Simulation summary

According to GFN1-xTB (tight binding), InGa3N3Sb [Pmm2] (-0.8% uniaxial strain along [100]) has a V/N of 16 Å^3/atom. At the SevenNet-l3i5+D3(BJ) (machine-learned potential) level, ZrHf3O8 [C222, orthorhombic] shows a V/N of 14 Å^3/atom. At the PBEsol level, Mg2InAl3O8 [R-3m, rhombohedral] (-3% (10-10) biaxial strain) shows a V/N of 10 Å^3/atom. At the LDA level, WReS4 [P-6m2, hexagonal] shows a V/N of 17 Å^3/atom. Measurements on Re (P63/mmc) find a volume of 14.71 Å³/atom (diffraction). At the rev-vdW-DF2 level, hcp Re shows a V/N of 15 Å^3/atom. According to PBEsol, Ni4AlAs3 [P-6m2, hexagonal] (uniaxial [0001] strain of -1%) has a V/N of 14 Å^3/atom. In the lab, HfSi (Pnma) shows a volume of 16.97 Å³/atom (diffraction). At the PET-MAD-S 1.6 (machine-learned potential) level, HfSi [Cmcm, orthorhombic] (remark: doubtful: it relaxed to a cell whose proportions differ from the given one's by over 8%) shows a V/N of 19 Å^3/atom. At the PBEsol level, GeSnO4 [Pmn2_1, orthorhombic] shows a V/N of 11 Å^3/atom. According to PBEsol, In4P2BiSb [R3m, rhombohedral] has a V/N of 31 Å^3/atom. At the PBEsol level, AgIn3O2 [R-3m, rhombohedral] shows a V/N of 21 Å^3/atom. According to PET-OMAD-S (machine-learned potential), Sn3Si [P-4m2, tetragonal] has a V/N of 31 Å^3/atom. At the PBE level, In2PAs [P3m1, trigonal] shows a V/N of 28 Å^3/atom. At the PBE level, ScNbO4 [P-4m2, tetragonal] shows a V/N of 11 Å^3/atom. Experiment gives unstrained BN (F-43m) a volume of 5.91 Å³/atom (diffraction). According to LDA, BN [Fmm2, orthorhombic] (uniaxial [010] strain of -3%) has a V/N of 8 Å^3/atom. According to PBE, TaWMo2P4 [Pmm2, orthorhombic] has a V/N of 15 Å^3/atom. At the PBE level, Ba2BiNbO6 [P4/mmm, tetragonal] shows a V/N of 16 Å^3/atom.